Calculated properties

## MgRhIn in P4_2/mmc, at: M
r2SCAN, harmonic results
lowest Γ-point optical phonon frequency (r2SCAN, negative if imaginary): 85 cm^-1
highest zone-centre mode frequency from r²SCAN, neglecting LO–TO splitting: 297 cm^-1
r2SCAN frequency of the softest cell-doubling mode (imaginary shown as negative): 24 cm^-1
frequency of the most unstable phonon mode from r2SCAN (negative, or 0 if all modes are stable): 0 cm^-1
maximum phonon frequency (r2SCAN): 306 cm^-1
avg. phonon freq. (DFT, r2SCAN): 165 cm^-1

## RaSrGe in Pnma
r2SCAN, harmonic results
lowest Γ-point optical phonon frequency (r2SCAN, negative if imaginary): 35 cm^-1
highest zone-centre mode frequency from r²SCAN, neglecting LO–TO splitting: 133 cm^-1
r2SCAN frequency of the softest cell-doubling mode (imaginary shown as negative): 24 cm^-1
frequency of the most unstable phonon mode from r2SCAN (negative, or 0 if all modes are stable): 0 cm^-1
maximum phonon frequency (r2SCAN): 148 cm^-1
avg. phonon freq. (DFT, r2SCAN): 84 cm^-1

## Ni3PtZn4 in P4/mmm
r2SCAN, harmonic results
lowest Γ-point optical phonon frequency (r2SCAN, negative if imaginary): 70 cm^-1
highest zone-centre mode frequency from r²SCAN, neglecting LO–TO splitting: 252 cm^-1
r2SCAN frequency of the softest cell-doubling mode (imaginary shown as negative): 38 cm^-1
frequency of the most unstable phonon mode from r2SCAN (negative, or 0 if all modes are stable): 0 cm^-1
maximum phonon frequency (r2SCAN): 268 cm^-1
avg. phonon freq. (DFT, r2SCAN): 169 cm^-1

## CsKHgGeTe4 in C2/c
r2SCAN+rVV10, harmonic results
lowest Γ-point optical phonon frequency (r2SCAN, negative if imaginary): 17 cm^-1
highest zone-centre mode frequency from r²SCAN, neglecting LO–TO splitting: 245 cm^-1
r2SCAN frequency of the softest cell-doubling mode (imaginary shown as negative): -7 cm^-1
maximum phonon frequency (r2SCAN): 247 cm^-1

## Nd2Zr3O9 in P-1
r2SCAN, harmonic results
lowest Γ-point optical phonon frequency (r2SCAN, negative if imaginary): 75 cm^-1
highest zone-centre mode frequency from r²SCAN, neglecting LO–TO splitting: 774 cm^-1
r2SCAN frequency of the softest cell-doubling mode (imaginary shown as negative): 50 cm^-1
frequency of the most unstable phonon mode from r2SCAN (negative, or 0 if all modes are stable): 0 cm^-1
maximum phonon frequency (r2SCAN): 775 cm^-1
avg. phonon freq. (DFT, r2SCAN): 334 cm^-1

## RbPrZnS3 in Cmcm
r2SCAN+rVV10, harmonic results
lowest Γ-point optical phonon frequency (r2SCAN, negative if imaginary): 41 cm^-1
highest zone-centre mode frequency from r²SCAN, neglecting LO–TO splitting: 320 cm^-1
r2SCAN frequency of the softest cell-doubling mode (imaginary shown as negative): -20 cm^-1
frequency of the most unstable phonon mode from r2SCAN (negative, or 0 if all modes are stable): -20 cm^-1
maximum phonon frequency (r2SCAN): 332 cm^-1

## GaCr12N6 in R-3
r2SCAN, harmonic results
lowest Γ-point optical phonon frequency (r2SCAN, negative if imaginary): 112 cm^-1
highest zone-centre mode frequency from r²SCAN, neglecting LO–TO splitting: 694 cm^-1
r2SCAN frequency of the softest cell-doubling mode (imaginary shown as negative): 68 cm^-1
frequency of the most unstable phonon mode from r2SCAN (negative, or 0 if all modes are stable): 0 cm^-1
maximum phonon frequency (r2SCAN): 698 cm^-1
avg. phonon freq. (DFT, r2SCAN): 338 cm^-1

## rocksalt sodium fluoride in Fm-3m
r2SCAN, harmonic results
lowest Γ-point optical phonon frequency (r2SCAN, negative if imaginary): 262 cm^-1
highest zone-centre mode frequency from r²SCAN, neglecting LO–TO splitting: 262 cm^-1
r2SCAN frequency of the softest cell-doubling mode (imaginary shown as negative): 145 cm^-1
frequency of the most unstable phonon mode from r2SCAN (negative, or 0 if all modes are stable): 0 cm^-1
maximum phonon frequency (r2SCAN): 420 cm^-1
avg. phonon freq. (DFT, r2SCAN): 232 cm^-1
expt.: highest zone-centre phonon 250.5 cm⁻¹

## Li5Zn2Ni3In5O15 in C2
harmonic phonons (r2SCAN, with PBEsol+U's Born charges) results
lowest Γ-point optical phonon frequency (r2SCAN, negative if imaginary): 77 cm^-1
highest zone-centre mode frequency from r²SCAN, neglecting LO–TO splitting: 624 cm^-1
r2SCAN frequency of the softest cell-doubling mode (imaginary shown as negative): 42 cm^-1
frequency of the most unstable phonon mode from r2SCAN (negative, or 0 if all modes are stable): 0 cm^-1
maximum phonon frequency (r2SCAN): 645 cm^-1
avg. phonon freq. (DFT, r2SCAN): 309 cm^-1

## α-aluminium trifluoride in R-3c
r2SCAN, harmonic results
lowest Γ-point optical phonon frequency (r2SCAN, negative if imaginary): 119 cm^-1
highest zone-centre mode frequency from r²SCAN, neglecting LO–TO splitting: 700 cm^-1
r2SCAN frequency of the softest cell-doubling mode (imaginary shown as negative): 129 cm^-1
frequency of the most unstable phonon mode from r2SCAN (negative, or 0 if all modes are stable): 0 cm^-1
maximum phonon frequency (r2SCAN): 805 cm^-1
avg. phonon freq. (DFT, r2SCAN): 388 cm^-1

## TbNbO4 in C2/c
r2SCAN, harmonic results
lowest Γ-point optical phonon frequency (r2SCAN, negative if imaginary): 119 cm^-1
highest zone-centre mode frequency from r²SCAN, neglecting LO–TO splitting: 812 cm^-1
r2SCAN frequency of the softest cell-doubling mode (imaginary shown as negative): 66 cm^-1
frequency of the most unstable phonon mode from r2SCAN (negative, or 0 if all modes are stable): 0 cm^-1
maximum phonon frequency (r2SCAN): 843 cm^-1
avg. phonon freq. (DFT, r2SCAN): 362 cm^-1

## Tb3Al in P6_3/mmc
r2SCAN, harmonic results
lowest Γ-point optical phonon frequency (r2SCAN, negative if imaginary): 29 cm^-1
highest zone-centre mode frequency from r²SCAN, neglecting LO–TO splitting: 244 cm^-1
r2SCAN frequency of the softest cell-doubling mode (imaginary shown as negative): 23 cm^-1
frequency of the most unstable phonon mode from r2SCAN (negative, or 0 if all modes are stable): 0 cm^-1
maximum phonon frequency (r2SCAN): 244 cm^-1
avg. phonon freq. (DFT, r2SCAN): 112 cm^-1

## LuOSe in C2/m, element: Se
r2SCAN, harmonic results
lowest Γ-point optical phonon frequency (r2SCAN, negative if imaginary): 85 cm^-1
highest zone-centre mode frequency from r²SCAN, neglecting LO–TO splitting: 482 cm^-1
r2SCAN frequency of the softest cell-doubling mode (imaginary shown as negative): 36 cm^-1
frequency of the most unstable phonon mode from r2SCAN (negative, or 0 if all modes are stable): 0 cm^-1
maximum phonon frequency (r2SCAN): 559 cm^-1
avg. phonon freq. (DFT, r2SCAN): 228 cm^-1

## Mg5Al16O3 in I4/mmm
r2SCAN, harmonic results
lowest Γ-point optical phonon frequency (r2SCAN, negative if imaginary): -56 cm^-1
highest zone-centre mode frequency from r²SCAN, neglecting LO–TO splitting: 547 cm^-1
r2SCAN frequency of the softest cell-doubling mode (imaginary shown as negative): -56 cm^-1
frequency of the most unstable phonon mode from r2SCAN (negative, or 0 if all modes are stable): -56 cm^-1
maximum phonon frequency (r2SCAN): 642 cm^-1

## RuOs2Al2Ge3 in P-4n2
r2SCAN, harmonic results
lowest Γ-point optical phonon frequency (r2SCAN, negative if imaginary): 15 cm^-1
highest zone-centre mode frequency from r²SCAN, neglecting LO–TO splitting: 459 cm^-1
r2SCAN frequency of the softest cell-doubling mode (imaginary shown as negative): 32 cm^-1
frequency of the most unstable phonon mode from r2SCAN (negative, or 0 if all modes are stable): 0 cm^-1
maximum phonon frequency (r2SCAN): 459 cm^-1
avg. phonon freq. (DFT, r2SCAN): 213 cm^-1

## NiRuBe2 in Fm-3m
r2SCAN, harmonic results
lowest Γ-point optical phonon frequency (r2SCAN, negative if imaginary): 242 cm^-1
highest zone-centre mode frequency from r²SCAN, neglecting LO–TO splitting: 487 cm^-1
r2SCAN frequency of the softest cell-doubling mode (imaginary shown as negative): 92 cm^-1
frequency of the most unstable phonon mode from r2SCAN (negative, or 0 if all modes are stable): 0 cm^-1
maximum phonon frequency (r2SCAN): 494 cm^-1
avg. phonon freq. (DFT, r2SCAN): 322 cm^-1

## K3AlO3 in C2/m
r2SCAN, harmonic results
lowest Γ-point optical phonon frequency (r2SCAN, negative if imaginary): 67 cm^-1
highest zone-centre mode frequency from r²SCAN, neglecting LO–TO splitting: 760 cm^-1
r2SCAN frequency of the softest cell-doubling mode (imaginary shown as negative): -13 cm^-1
maximum phonon frequency (r2SCAN): 810 cm^-1

## PbPt6O8 in Pm-3
r2SCAN, harmonic results
lowest Γ-point optical phonon frequency (r2SCAN, negative if imaginary): 94 cm^-1
highest zone-centre mode frequency from r²SCAN, neglecting LO–TO splitting: 632 cm^-1
r2SCAN frequency of the softest cell-doubling mode (imaginary shown as negative): 41 cm^-1
frequency of the most unstable phonon mode from r2SCAN (negative, or 0 if all modes are stable): 0 cm^-1
maximum phonon frequency (r2SCAN): 639 cm^-1
avg. phonon freq. (DFT, r2SCAN): 325 cm^-1

## CsInSi7Te12 in P1
r2SCAN, harmonic results
lowest Γ-point optical phonon frequency (r2SCAN, negative if imaginary): 17 cm^-1
highest zone-centre mode frequency from r²SCAN, neglecting LO–TO splitting: 492 cm^-1
r2SCAN frequency of the softest cell-doubling mode (imaginary shown as negative): 11 cm^-1
frequency of the most unstable phonon mode from r2SCAN (negative, or 0 if all modes are stable): 0 cm^-1
maximum phonon frequency (r2SCAN): 492 cm^-1
avg. phonon freq. (DFT, r2SCAN): 169 cm^-1

## anhydrous calcium sulfate in I-42m
r2SCAN+rVV10, harmonic results
lowest Γ-point optical phonon frequency (r2SCAN, negative if imaginary): 169 cm^-1
highest zone-centre mode frequency from r²SCAN, neglecting LO–TO splitting: 1105 cm^-1
r2SCAN frequency of the softest cell-doubling mode (imaginary shown as negative): 75 cm^-1
frequency of the most unstable phonon mode from r2SCAN (negative, or 0 if all modes are stable): 0 cm^-1
maximum phonon frequency (r2SCAN): 1201 cm^-1
avg. phonon freq. (DFT, r2SCAN): 493 cm^-1
expt.: CaSO4 (Cmcm): highest zone-centre phonon 1160 cm⁻¹ (Raman)

## TiHg2 in P-3m1
r2SCAN, harmonic results
lowest Γ-point optical phonon frequency (r2SCAN, negative if imaginary): 19 cm^-1
highest zone-centre mode frequency from r²SCAN, neglecting LO–TO splitting: 150 cm^-1
r2SCAN frequency of the softest cell-doubling mode (imaginary shown as negative): 11 cm^-1
frequency of the most unstable phonon mode from r2SCAN (negative, or 0 if all modes are stable): 0 cm^-1
maximum phonon frequency (r2SCAN): 180 cm^-1
avg. phonon freq. (DFT, r2SCAN): 101 cm^-1

## SrCu2SiTe4 in I-42m, element: Cu
r2SCAN+rVV10, harmonic results
lowest Γ-point optical phonon frequency (r2SCAN, negative if imaginary): 21 cm^-1
highest zone-centre mode frequency from r²SCAN, neglecting LO–TO splitting: 361 cm^-1
r2SCAN frequency of the softest cell-doubling mode (imaginary shown as negative): 29 cm^-1
frequency of the most unstable phonon mode from r2SCAN (negative, or 0 if all modes are stable): 0 cm^-1
maximum phonon frequency (r2SCAN): 374 cm^-1
avg. phonon freq. (DFT, r2SCAN): 125 cm^-1

## ScRuGe in P-62m, element: Ge
r2SCAN, harmonic results
lowest Γ-point optical phonon frequency (r2SCAN, negative if imaginary): 122 cm^-1
highest zone-centre mode frequency from r²SCAN, neglecting LO–TO splitting: 316 cm^-1
r2SCAN frequency of the softest cell-doubling mode (imaginary shown as negative): 81 cm^-1
frequency of the most unstable phonon mode from r2SCAN (negative, or 0 if all modes are stable): 0 cm^-1
maximum phonon frequency (r2SCAN): 322 cm^-1
avg. phonon freq. (DFT, r2SCAN): 198 cm^-1

## Zn16Zr15TiN32 in Pm
r2SCAN, harmonic results
lowest Γ-point optical phonon frequency (r2SCAN, negative if imaginary): 67 cm^-1
highest zone-centre mode frequency from r²SCAN, neglecting LO–TO splitting: 750 cm^-1
r2SCAN frequency of the softest cell-doubling mode (imaginary shown as negative): 34 cm^-1
frequency of the most unstable phonon mode from r2SCAN (negative, or 0 if all modes are stable): 0 cm^-1
maximum phonon frequency (r2SCAN): 759 cm^-1
avg. phonon freq. (DFT, r2SCAN): 353 cm^-1

## CoNiBe2 in Fm-3m
r2SCAN, harmonic results
lowest Γ-point optical phonon frequency (r2SCAN, negative if imaginary): 299 cm^-1
highest zone-centre mode frequency from r²SCAN, neglecting LO–TO splitting: 531 cm^-1
r2SCAN frequency of the softest cell-doubling mode (imaginary shown as negative): 186 cm^-1
frequency of the most unstable phonon mode from r2SCAN (negative, or 0 if all modes are stable): 0 cm^-1
maximum phonon frequency (r2SCAN): 543 cm^-1
avg. phonon freq. (DFT, r2SCAN): 371 cm^-1

## Ti3Ru2OsP3 in Amm2
r2SCAN+rVV10, harmonic results
lowest Γ-point optical phonon frequency (r2SCAN, negative if imaginary): 59 cm^-1
highest zone-centre mode frequency from r²SCAN, neglecting LO–TO splitting: 416 cm^-1
r2SCAN frequency of the softest cell-doubling mode (imaginary shown as negative): 37 cm^-1
frequency of the most unstable phonon mode from r2SCAN (negative, or 0 if all modes are stable): 0 cm^-1
maximum phonon frequency (r2SCAN): 440 cm^-1
avg. phonon freq. (DFT, r2SCAN): 234 cm^-1

## PaNbO5 in Pbcm, element: O
r2SCAN, harmonic results
lowest Γ-point optical phonon frequency (r2SCAN, negative if imaginary): 49 cm^-1
highest zone-centre mode frequency from r²SCAN, neglecting LO–TO splitting: 849 cm^-1
r2SCAN frequency of the softest cell-doubling mode (imaginary shown as negative): 29 cm^-1
frequency of the most unstable phonon mode from r2SCAN (negative, or 0 if all modes are stable): 0 cm^-1
maximum phonon frequency (r2SCAN): 961 cm^-1
avg. phonon freq. (DFT, r2SCAN): 338 cm^-1

## theta-CuAl2 in I4/mcm
r2SCAN+rVV10, harmonic results
lowest Γ-point optical phonon frequency (r2SCAN, negative if imaginary): 150 cm^-1
highest zone-centre mode frequency from r²SCAN, neglecting LO–TO splitting: 337 cm^-1
r2SCAN frequency of the softest cell-doubling mode (imaginary shown as negative): 86 cm^-1
frequency of the most unstable phonon mode from r2SCAN (negative, or 0 if all modes are stable): 0 cm^-1
maximum phonon frequency (r2SCAN): 337 cm^-1
avg. phonon freq. (DFT, r2SCAN): 214 cm^-1

## HfZr7O12S4 in P222_1
r2SCAN, harmonic results
lowest Γ-point optical phonon frequency (r2SCAN, negative if imaginary): 46 cm^-1
highest zone-centre mode frequency from r²SCAN, neglecting LO–TO splitting: 720 cm^-1
r2SCAN frequency of the softest cell-doubling mode (imaginary shown as negative): 22 cm^-1
frequency of the most unstable phonon mode from r2SCAN (negative, or 0 if all modes are stable): 0 cm^-1
maximum phonon frequency (r2SCAN): 727 cm^-1
avg. phonon freq. (DFT, r2SCAN): 338 cm^-1

## ScAl2N3 in Cmc2_1
r2SCAN, harmonic results
lowest Γ-point optical phonon frequency (r2SCAN, negative if imaginary): 217 cm^-1
highest zone-centre mode frequency from r²SCAN, neglecting LO–TO splitting: 736 cm^-1
r2SCAN frequency of the softest cell-doubling mode (imaginary shown as negative): 122 cm^-1
frequency of the most unstable phonon mode from r2SCAN (negative, or 0 if all modes are stable): 0 cm^-1
maximum phonon frequency (r2SCAN): 867 cm^-1
avg. phonon freq. (DFT, r2SCAN): 477 cm^-1

## NiGaSi in F-43m, element: Ni
r2SCAN, harmonic results
lowest Γ-point optical phonon frequency (r2SCAN, negative if imaginary): 216 cm^-1
highest zone-centre mode frequency from r²SCAN, neglecting LO–TO splitting: 281 cm^-1
r2SCAN frequency of the softest cell-doubling mode (imaginary shown as negative): 86 cm^-1
frequency of the most unstable phonon mode from r2SCAN (negative, or 0 if all modes are stable): 0 cm^-1
maximum phonon frequency (r2SCAN): 316 cm^-1
avg. phonon freq. (DFT, r2SCAN): 216 cm^-1

## Ti7GaC8 in Fm-3m
r2SCAN, harmonic results
lowest Γ-point optical phonon frequency (r2SCAN, negative if imaginary): 148 cm^-1
highest zone-centre mode frequency from r²SCAN, neglecting LO–TO splitting: 722 cm^-1
r2SCAN frequency of the softest cell-doubling mode (imaginary shown as negative): 130 cm^-1
frequency of the most unstable phonon mode from r2SCAN (negative, or 0 if all modes are stable): 0 cm^-1
maximum phonon frequency (r2SCAN): 722 cm^-1
avg. phonon freq. (DFT, r2SCAN): 415 cm^-1